| compound | symmetry | system | theory | remark | average volume per atom [Å³/atom] | experimental value |
|---|---|---|---|---|---|---|
| ScCo2AlGa | Cmme | superlattice with a 2 + 2 repeat | r2SCAN | - | 14.9 | - |
| Co2HfSiGe | I4mm | superlattice with a 3 + 3 repeat | PBEsol | - | 13.5 | - |
| Nb5V5Pd2 | Pmma | 2 + 2 superlattice | PET-OMAD-S (machine-learned potential) | - | 15.2 | - |
| V2CoIrNi2Si6 | Pm | 1 + 1 superlattice | r2SCAN | - | 13.7 | - |
| Pt6AlGa | R-3m | 2 + 2 superlattice | r2SCAN | - | 14.8 | - |
| KO | Cmce | - | SevenNet-0 (machine-learned potential) | - | 19.9 | volume 19.10 Å³/atom (diffraction) |
| Cr4In | I4/m | - | r2SCAN | not the ground state; doubtful | 13.0 | - |
| Sr4BiSbBr2 | P2/m | superlattice with a 1 + 1 repeat | HSE06 | - | 37.8 | - |
| PdCu3 | I4/mmm | - | r2SCAN+SOC | - | 12.4 | PdCu3 (P4/mmm): volume 12.50 Å³/atom (diffraction) |
| SbNbO4 | Cmc2_1 | - | r2SCAN | - | 13.9 | SbNbO4 (Pna21): volume 13.47 Å³/atom (diffraction) |
| NbSe2 | P63mc | - | rev-vdW-DF2 | - | 21.9 | NbSe2 (P-6m2): volume 22.24 Å³/atom (diffraction) |
| Nb2Fe | I4/mmm | - | MS-B86bl | - | 15.7 | - |
| HgIn2S4 | I-4 | - | PBEsol | - | 25.3 | HgIn2S4 (Fd-3m): volume 22.57 Å³/atom (diffraction) |
| Au4CuIn | Cmmm | - | HSE06 | - | 17.3 | - |
| Cu2AlGaO4 | P-6m2 | 2 + 2 superlattice | PBEsol | - | 10.4 | - |
| SrNiCuSi | P6_3mc | - | PET-OMat-S (machine-learned potential) | - | 19.2 | - |